Simulation summary

When AgBiGe₂P₄ [I-4, no. 82] is calculated with r²SCAN, the density of states within about 0.2 eV of the Fermi energy is 0.102 states/eV per atom. We ran GGA-PBE on CdB₂ZrO₆ [R-3, no. 148] and found that its conduction-band effective mass is 0.66 m_0. When ilmenite-type MgSiO₃ (-2% biaxial strain in the (0001) plane) is calculated with GW (G0W0 from PBEsol), the theoretical smallest valence-to-conduction band gap at the same k-point is 8.882 eV. Experiment gives unstrained MgSiO3 (enstatite, Pbca) a band gap of 8.8 eV (300 K, normal-incidence specular reflectance). When ordered W₀.₅Mo₀.₅S₂ [P-6m2, no. 187] (+1% uniaxial strain along [11-20]) is calculated with optB88-vdW, the V/N is 18.5 A^3/atom. When SiO2 [P6222] (-1.2% biaxial strain in the (10-10) plane) is calculated with SevenNet-0 (machine-learned potential), the strain energy E_s is 2.584 meV atom⁻¹ and the average of the two in-plane principal stresses (tension taken as positive) is -2.463 GPa. We ran PBEsol+D3(BJ) on LaB₆ [Pm-3m, no. 221] (-3% biaxial strain in the (111) plane) and found that its density of states within about 0.2 eV of the Fermi energy is 0.135 states/eV per atom. When GaHg [P2₁3, no. 198] (+2% uniaxial strain along [001]) is calculated with PET-OMAD-S (machine-learned potential) (remark: doubtful), the V/N is 21.1 A^3/atom. We ran GGA-PBEsol on InGa2PBi2 [I-4m2] (+1.5% biaxial strain in the (001) plane) and found that its V/N is 29.6 A^3/atom. When ordered Sr₀.₅Ca₀.₅Mo₀.₅W₀.₅O₄ [I-4, no. 82] (+3% biaxial strain in the (001) plane) is calculated with HSE06@PBE, the theoretical band gap is 5.56 eV. We ran GGA-PBEsol on MgMn4S6 [R-3] and found that its net magnetization is 0.04 μB/atom. When NiSbTe4 [P2/m] (-1.6% uniaxial strain along [100]) is calculated with PBE+D3(BJ), the cell length a is 5.174 angstrom, the cell parameter along the b axis is 4.010 angstrom, the lattice parameter c is 7.464 angstrom, the density ρ is 7.415 g/cm^3, the average nearest-neighbor distance is 2.696 angstrom and the distance from nickel to the closest atom in its first coordination shell is 2.631 angstrom. When a free-standing 2D crystal of WS₂ is calculated with GGA-PBEsol, the cell length a is 3.146 angstrom, the average nearest-neighbor distance is 2.399 angstrom and the thickness excluding van der Waals radii is 3.135 angstrom. When CuSnO2 [P4mm] is calculated with vdW-DF-cx (remark: doubtful: it relaxed to a cell whose proportions differ from the given one's by over 8%), the formation energy from the elements is -0.96 eV per atom. When TaGe [P63/mmc] is calculated with GGA-PBE, the V/N is 17.0 A^3/atom. When ordered ZrS₁.₇₅Se₀.₂₅ [P3m1, no. 156] is calculated with PET-MAD-S 1.6+D3(BJ) (machine-learned potential), the V/N is 23.1 A^3/atom. When Tl6SiGeF14 [Cmmm] (+1.2% biaxial strain in the (100) plane) is calculated with r²SCAN, the maximum first-shell bond length around silicon is 1.704 angstrom and the perpendicular strain ε_⊥ along the (100) normal is -1.052 %. When cubic SrTiO₃ (at 16 GPa) is calculated with r²SCAN (remark: without LO-TO splitting), the top zone-centre optical mode is 636 cm⁻¹. In experiments on SrTiO3 (cubic perovskite, Pm-3m) at ambient pressure, the highest zone-centre phonon is 546 cm⁻¹ (earlier experimental reports). When Ga₃PSb₂ [I-4m2, no. 119] is calculated with RPBE, the minimum optical phonon frequency ω_min at the Γ point (imaginary modes negative) is 49.44 cm⁻¹. We ran LDA on ordered CdSn₀.₅Ge₀.₅O₃ [R3, no. 146] and found that its conduction-band effective mass is 0.14 m_0. When GaP [R-3m, no. 166] (-0.8% biaxial strain in the (10-10) plane) is calculated with GGA-PBE, the perpendicular strain ε_⊥ along the (10-10) normal is 0.395 %. When CeNO₄ [I4₁/amd, no. 141] is calculated with SevenNet-l3i5 (machine-learned potential), the minimum optical phonon frequency ω_min at the Γ point (imaginary modes negative) is 91.56 cm⁻¹. We ran GGA-PBE on ordered Zr₀.₅Ti₀.₅O₂ [I-4m2, no. 119] and found that its density ρ is 4.278 g/cm^3, its average nearest-neighbor distance is 1.999 angstrom, its cell length a is 3.919 angstrom, its lattice parameter c is 10.26 angstrom and its average of the 6 shortest interatomic distances from the Zr site is 2.092 angstrom. Measurements on Zr0.5Ti0.5O2 (orthorhombic, Pbcn) find a density of 5.15 g/cm³ (theoretical density from unit cell). When hexagonal HgO [P3₁21, no. 152] is calculated with r2SCAN+D3(BJ), the formation energy from the elements is -0.40 eV per atom. Measurements on HgO (P3121) find a formation enthalpy of -89.54 kJ/mol (red hexagonal). We ran PBE+D3(BJ) on CdSnS2 [R3m] (+1.5% uniaxial strain along [1-100]) and found that its conduction-band effective mass is 0.63 m_0. When wurtzite InP is calculated with GGA-PBE, the elastic stiffness constant C33 is 119.4 GPa, the elastic stiffness constant C44 is 25.77 GPa, the Poisson's ratio (Voigt–Reuss–Hill average) is 0.278, the Vickers hardness (empirical model) is 4.671 GPa, the polycrystalline longitudinal sound velocity is 4.686 km/s and the transverse wave speed c_T in a polycrystalline solid is 2.599 km/s. Experiment gives InP (F-43m) a Poisson's ratio of 0.292 (isotropic average of measured elastic constants) and a longitudinal speed of sound of 5.13 km/s. Experiment gives InP (cubic, F-43m) a Knoop hardness of 535 kgf/mm² (298 K). Experiment gives InP (zincblende, F-43m) a transverse speed of sound of 3.1 km/s (300 K). When A7 Sb is calculated with r²SCAN (remark: doubtful), the relative energy E_rel (reference: Pm-3m structure) is -74.44 meV atom⁻¹. When InN is calculated with LAK, the V/N is 16.2 A^3/atom. Experimentally, it has a volume of 15.39 Å³/atom (diffraction). When MgZnGeO₄ [Imma, no. 74] (-1% uniaxial strain along [100]) is calculated with GGA-PBEsol, the V/N is 10.5 A^3/atom. We ran GGA-PBEsol on CdHg₂Se₃ [Cm, no. 8] and found that its V/N is 28.7 A^3/atom. When BN [Fm-3m, no. 225] is calculated with rev-vdW-DF2, the V/N is 5.4 A^3/atom. As measured, BN (F-43m) has a volume of 5.91 Å³/atom (diffraction). We ran r²SCAN on MnP-type PdSi [Pnma, no. 62] (at 1.5 GPa) and found that its theoretical band gap is 0.00 eV. In the lab, PdSi (B31, Pnma) at ambient pressure shows a band gap of 0 eV (a metal, no gap). We ran GGA-PBEsol on AgCuN [Cmce] and found that its formation energy from the elements is 0.63 eV per atom.